DFT results

| Crystal | Symmetry | Case | Method | Remark | Result | expt. |
|---|---|---|---|---|---|---|
| FeNiF4 | Cmmm | (010) surface, 13.4 Å film | GGA-PBEsol | - | density of electronic states g(E) within roughly 0.2 eV on either side of the Fermi level 0.776 states/eV per atom; spin polarization ratio near the Fermi energy -100 %; maximum local spin moment 3.785 μ_B | - |
| C16 FeZr2 | - | (101) facet, 10.4 Å thick film | r²SCAN | - | work function 3.78 eV | - |
| sulvanite-type copper tantalum sulfide | P-43m | F_i^{0} center, 32 atoms per supercell | r²SCAN | - | theoretical widest band gap in the vicinity of the Fermi level 2.053 eV; theoretical E_LUMO − E_HOMO 0.000 eV | undoped Cu3TaS4 (P-43m): band gap = 2.75 eV (powder, optical measurement) |
| tetragonal tungsten silicide | I4/mmm | (001) facet, 7.9 Å thick film | r²SCAN | - | theoretical band gap 0.00 eV | WSi2 (hexagonal, P6222): band gap = 0.4 eV (film, from temperature dependence of resistivity, resistivity versus temperature) |
| Ta10Ge3Si3 | Fmm2 | neutral Ge vacancy (next to 1 Si and 8 Ta), 32-atom cell, from the pure elements | MACE-MPA-0 (machine-learned potential) | - | formation energy 2.20 eV | - |
| monoclinic In2Cu3ScO6 | C2/m | Cl_O center (site 1 of 2), on 1 of 18 sublattice sites | GGA-PBEsol | - | substitution energy 2.90 eV | - |
| monoclinic copper germanium selenide | Cc | (010) facet, 11.9 Å thick film | GGA-PBE | - | γ_surf 0.33 J/m2 | - |
| orthorhombic TaAgS3 | Cmcm | - | GGA-PBE | - | density of electronic states g(E) within roughly 0.4 eV on either side of the Fermi level 0.061 states/eV per atom | - |
| triclinic Ga3InTeSe3 | P1 | V_Se^{0} center (site 6 of 6), 32 atoms per supercell | PBE+D3(BJ) | - | average outward movement of the atoms coordinating the defect site -0.289 Å; max. displacement of host atoms 0.314 Å | - |
| tetragonal Ru2YSi2 | I4/mmm | (100) facet, 8.3 Å thick film | WC | doubtful: the average over energy may be far from the value at the Fermi level itself, and can even change the other way | density of electronic states g(E) within roughly 0.2 eV on either side of the Fermi level 0.758 states/eV per atom | - |
| trigonal Sn2PbSSe2 | P-3m1 | - | PET-OMat-S (machine-learned potential) | - | single-crystal elastic constant C44 39.33 GPa; Hill-averaged Poisson ratio 0.294; polycrystalline longitudinal elastic wave velocity vl 3.543 km/s; transverse acoustic velocity vT in polycrystalline form 1.913 km/s; Debye characteristic temperature from elastic data 210.6 K | - |
| Cu2GaAlO4 | P-3m1 | Zn substituting for Al, under -1.2% of biaxial strain in the (0001) plane, 1 in 4 | GGA-PBEsol | - | maximum local spin moment 0.096 μ_B | - |